First-principles data

Calculations on a (112̄0)-oriented surface of N₄Zr₃ in R3̄m, rhombohedral (8.5 Å slab) with HLE16 yield an IP of 4.15 eV.

Calculations on an isolated sheet of BrHIY in P6₃mc, hexagonal (2-layer-thick film) with HSE06+D3 (remark: doubtful) yield an IP of 6.50 eV.

With LDA, we obtain for the (101) surface of BaIn2Te4 in P4/nbm (10.9 Å film) an IP of 5.29 eV.

Calculations on a (100)-oriented surface of BiCl₆CuTl in C2, monoclinic (3.5 Å slab) with r2SCAN yield an IP of 6.77 eV.

Calculations on a (100)-oriented surface of AuGaMg₂Se₄ in I4̄2m, tetragonal (11.9 Å slab) with HSE06 yield an IP of 6.63 eV.

With HSEsol, we obtain for a (311)-oriented surface of cubic CaF₂ (4.9 Å slab) an IP of 8.10 eV. As measured, CaF2 (Fm-3m) has an ionisation energy of 11.96 eV (printed as work function, Fermi energy plus half the gap).

With HSE06, we obtain for the (11-20) surface of CsYbS2 in R-3m (5.9 Å film) (remark: 4f levels left out) an IP of 4.37 eV.

With HSE06, we obtain for a (001)-oriented surface of Br₃K in P1̄, triclinic (7.0 Å slab) an IP of 6.87 eV.

Calculations on a (112̄0)-oriented surface of BaCuSb in P6₃/mmc, hexagonal (4.5 Å slab) with r2SCAN+D3(BJ) yield an IP of 3.36 eV.

Calculations on the (100) surface of KAg2VO4 in I-42m (14.5 Å film) with mBEEF yield an IP of 5.62 eV.

With PBEsol+D3, we obtain for a (110)-oriented surface of BeH₂ in I4̄2d, tetragonal (13.9 Å slab) an IP of 7.33 eV.

With r2SCAN+rVV10, we obtain for a (001)-oriented surface of scheelite-type BaMoO₄ in I4₁/a, tetragonal (6.3 Å slab) an IP of 6.96 eV.

Calculations on a (112̄0)-oriented surface of MgN₂Zn₂ in P3̄m1, trigonal (6.6 Å slab) with PBEsol yield an IP of 4.47 eV.

With PBEsol, we obtain for the (110) surface of ScSeS in P-1 (11.5 Å film) an IP of 5.83 eV.

Calculations on the (010) surface of K5H3F2 in C2/m (7.7 Å film) with HSE06 yield an IP of 4.07 eV.

With LDA, we obtain for the (11-20) surface of CaO in P63/mmc (9.9 Å film) an IP of 4.23 eV.

With HSE06, we obtain for a (010)-oriented surface of Nb₂Te₃ in P2₁/m, monoclinic (3.6 Å slab) (remark: doubtful: this k-mesh is coarse for a metal) an IP of 4.87 eV.

With HSE06, we obtain for the (110) surface of SrSiAs2 in I-42d (5.0 Å film) an IP of 4.76 eV.

Calculations on a (001)-oriented surface of ordered Ga₀.₅Al₀.₅P in P2/m, monoclinic (19.4 Å slab) with HSE06 yield an IP of 5.12 eV.

Calculations on an isolated sheet of InS₂Sb₃Te₄ in P1, triclinic (1-layer slab) with vdW-DF yield an IP of 5.49 eV.

Calculations on a sheet of GeSe in R-3m (4 layers) with WC yield an IP of 4.47 eV. When GeSe (orthorhombic (GeS-type, Pnma)) is measured, the ionisation energy is 5.47 eV (photoemission).

With HSE06, we obtain for a (010)-oriented surface of sanguite (Cl₃CuK) in P2₁/c, monoclinic (13.7 Å slab) (remark: not the ground state) an IP of 6.86 eV.

Calculations on a (112̄0)-oriented surface of GeMgO₆Y₂ in R3̄, rhombohedral (10.8 Å slab) with r2SCAN+rVV10 yield an IP of 6.63 eV.

Calculations on the (100) surface of Cu2InGaSe2Te2 in C2 (5.9 Å film) with PBEsol yield an IP of 4.76 eV.